Calculated properties

At the hybrid DFT (HSE06) level, Al₃NPAs in P3m1 ((11-20) plane strained biaxially by -0.5%) shows a volume per atom of 17.4 Å³/atom. At the DFT-LDA level, Li₄Cs₂BrCl₅ in I-42m shows a volume per atom of 23.8 Å³/atom. According to DFT (PBEsol), B19′ TiNi (remark: doubtful: it relaxed to a cell whose proportions differ from the given one's by over 8%) has a volume per atom of 13.3 Å³/atom. In experiments on it, the volume is 13.68 Å³/atom (diffraction). At the AM05 level, YAg in Cmcm shows a volume per atom of 23.8 Å³/atom. When YAg (Pm-3m) is measured, the volume is 23.70 Å³/atom (diffraction). According to DFT (r2SCAN), CaSnO3 in Cmcm (-1% uniaxial strain along [100]) has a volume per atom of 12.1 Å³/atom. In experiments on unstrained CaSnO3 (Pm-3m), the volume is 10.97 Å³/atom (diffraction). According to hybrid DFT (HSE06), TiW2C2 in Immm has a volume per atom of 11.6 Å³/atom. According to DFT (r2SCAN), Hg₄Cd₂Se₃S₃ in P1 has a volume per atom of 27.5 Å³/atom. At the DFT (r2SCAN) level, Cu₃IrMg₄ in P4/mmm shows a volume per atom of 15.0 Å³/atom. At the HISS level, Fe2Al3 in P-3m1 shows a volume per atom of 15.4 Å³/atom. At the DFT (PBEsol) level, ordered CdS₀.₂Te₀.₈ in R3m shows a volume per atom of 32.2 Å³/atom. At the DFT (r2SCAN) level, CdBeSe₂ in P-4m2 shows a volume per atom of 22.5 Å³/atom. At the DFT (r2SCAN) level, Ni₂SrGe₂ in I4/mmm shows a volume per atom of 17.8 Å³/atom. According to LAK, MgHfPd2 in Fm-3m (+3% biaxial strain in the (111) plane) has a volume per atom of 18.3 Å³/atom. At the TM level, CdCu₂SiSSe₃ in Cm (-1.6% [100] uniaxial strain) shows a volume per atom of 21.1 Å³/atom. At the DFT (PBEsol) level, β-plumbic oxide (+0.75% [100] uniaxial strain) shows a volume per atom of 14.2 Å³/atom. In experiments on unstrained PbO2 (P42/mnm), the volume is 13.88 Å³/atom (diffraction). According to DFT (r2SCAN), BiNbO₄ (bismuth orthoniobate) in P2/c has a volume per atom of 13.2 Å³/atom. As measured, BiNbO4 (P-1) has a volume of 13.55 Å³/atom (diffraction).